Calculated properties

tetragonal Au8Ge [#139], (110) surface, 12.3 Å film / HSE03 / theoretical band gap 0.00 eV
Cs2AgCl7 [I4/mmm] / HISS / theoretical band gap 2.33 eV
SrAg2Al2 [I4/mmm], (100) surface, 6.5 Å film / DFT-r2SCAN / theoretical band gap 0.00 eV
orthorhombic CSi3 [#59] / BEEF-vdW / theoretical band gap 0.00 eV
Al2PAs, (110) film, about 8 Å thick, with Sb for the outermost As / DFT-PBEsol / theoretical band gap 0.96 eV
orthorhombic TbSeO3Cl [#62], (010) surface, 3.5 Å film / HISS / theoretical band gap 6.77 eV
Ni7In3 [C2/m], (010) surface, 5.7 Å film / DFT-r2SCAN / theoretical band gap 0.00 eV
HfMoGe [Pnma], (100) surface, 7.0 Å film / vdW-DF2 / theoretical band gap 0.00 eV
trigonal SrCa2Te3 [#164], (10-10) surface, 11.8 Å film / DFT-HSE06 / theoretical band gap 1.26 eV
rhombohedral Sn2SO3 [#166] / mTASK / theoretical band gap 3.44 eV
YNiCu, (110) slab, about 9 Å thick (on the ordered crystal's own axes), with Au for the outermost Cu / DFT-HSE06 / theoretical band gap 0.00 eV
monoclinic CoNi3Cu3 [#8] / DFT-PBEsol / theoretical band gap 0.00 eV
tetragonal Ti4Al5 [#139], (110) surface, 6.1 Å film / HISS / theoretical band gap 0.00 eV
CdZn3Se2Te2 [R3m], (11-20) surface, 6.3 Å film / DFT-HSE06 / theoretical band gap 2.54 eV
cubic Cs3SO4F [#215] / DD-PBE0 / theoretical band gap 8.54 eV
monoclinic Ge2SnF8 [#12], atomically thin sheet, 2 layers / rVV10 / theoretical band gap 3.17 eV
monoclinic ordered RhAs0.5Sb0.5 [#14], (001) surface, 8.7 Å film / DFT-HSE06 / theoretical band gap 0.00 eV
Ta4Mo [R-3m], (0001) surface, 4.7 Å film / PBEsol+DMFT / theoretical band gap 0.00 eV
TiNb3C2N2 [I4/mmm], (100) surface, 4.4 Å film / DFT-HSE06 / theoretical band gap 0.00 eV
cubic NaBa2O6At [#225] / DFT-PBEsol / theoretical band gap 1.05 eV
orthorhombic YNiAl2 [#65] / DFT-PBEsol / theoretical band gap 0.00 eV
tetragonal Mg5Pd4Sn [#123], (110) surface, 4.4 Å film / DFT-r2SCAN / theoretical band gap 0.00 eV
SrLaCu2Sb2 [P-3m1], (11-20) surface, 6.6 Å film / DFT (LDA) / theoretical band gap 0.00 eV
Y3PtIn3Sn2 [P-62m] / HSE12s / theoretical band gap 0.00 eV
tetragonal HfAsP [#129], (100) surface, 14.3 Å film / DFT (LDA) / theoretical band gap 0.00 eV
orthorhombic Sr3PdP4 [#71] / r2SCAN+SOC / theoretical band gap 0.00 eV
tetragonal Zr4ZnSb [#124] / DFT-r2SCAN / theoretical band gap 0.00 eV
rhombohedral MgTi2C [#160], (11-20) surface, 9.2 Å film / DFT (LDA) / theoretical band gap 0.00 eV
monoclinic ordered InP0.6Sb0.4 [#5], (100) surface, 14.5 Å film / DFT (LDA) / theoretical band gap 0.79 eV
monoclinic Co3PtNi2 [#12], (110) surface, 9.7 Å film / HSE12s / theoretical band gap 0.00 eV
monoclinic Ni3Cu7 [#12], (010) surface, 3.5 Å film / DFT (LDA) / theoretical band gap 0.00 eV
orthorhombic EuFeO3 [#62], (100) surface, 10.7 Å film / DFT-HSE06 (remark: not the ground state; doubtful: the run may have ended in a false, metastable or unconverged electronic or spin state) / theoretical band gap 0.00 eV [measured: EuFeO3 (Pnma): band gap 2.39 eV (nanostructure, diffuse reflectance)]